With r2SCAN, we obtain for intermetallic Co₄ZnGa₁₁ (space group P2/m) a shear modulus μ of 67 GPa and an elastic modulus (E) of 169 GPa.

Calculations on the (0001) facet of moncheite (PtTe₂) with r²SCAN+rVV10 yield a γ_surf of 0.27 J/m2.

With r2SCAN, we obtain for the intermetallic MgCuSn (110) surface (space group F-43m) (remark: on (110), N next to Cu and Mg, H to Sn) an E_FS(NH₃ dissociation, adjacent fragments, r²SCAN) of -0.70 eV.

With r²SCAN+rVV10, we obtain for SrLiBS₃ (space group Pnma) a V/N of 19.9 Å³ per atom. As measured, it has a volume of 20.16 Å³/atom (diffraction).

With r²SCAN+rVV10, we obtain for the (20-1) facet of tantalum selenide (TaSe₃) (space group P2₁/m) a work function φ of 5.42 eV.

With r2SCAN, we obtain for the (101) surface of TbCu3Te3 (space group Pnnm) a γ_surf of 0.38 J/m2.

With the study of a defect (r²SCAN, against HSE06's band edges), we obtain for interstitial Ca in In3AlP4 (space group P-43m) an E_form (mid-gap Fermi level, growth conditions favoring the defect) of 2.56 eV and a ΔE_f of the interstitial (E_F at mid-gap, μ of the pure element) of 0.18 eV.

Calculations on intermetallic Mg₃PdCu (space group Cmcm) with r2SCAN yield a net magnetic moment μ of 0.00 Bohr magnetons per atom.

Calculations on the (110) surface of La2Ru (space group Pnma) with r2SCAN yield a γ_surf of 0.80 J/m2.

With r2SCAN, we obtain for Y3Co8Sn4 (space group P63mc) (remark: the magnetic order is undecided) a net magnetic moment μ of 0.00 Bohr magnetons per atom. Measurements on Y3Co8Sn4 (P63mc) find a saturation moment per atom of 0.1693 μB (polycrystal, 2 K, isothermal magnetisation).

With r²SCAN+rVV10, we obtain for Sc₄As₂O (space group I4/mmm) a V/N of 17.5 Å³ per atom.

With HSE06, we obtain for Y₄N₂Te₂S (space group C2/m) a calculated direct band gap of 1.77 eV and a calculated E_g (with SOC) of 1.48 eV.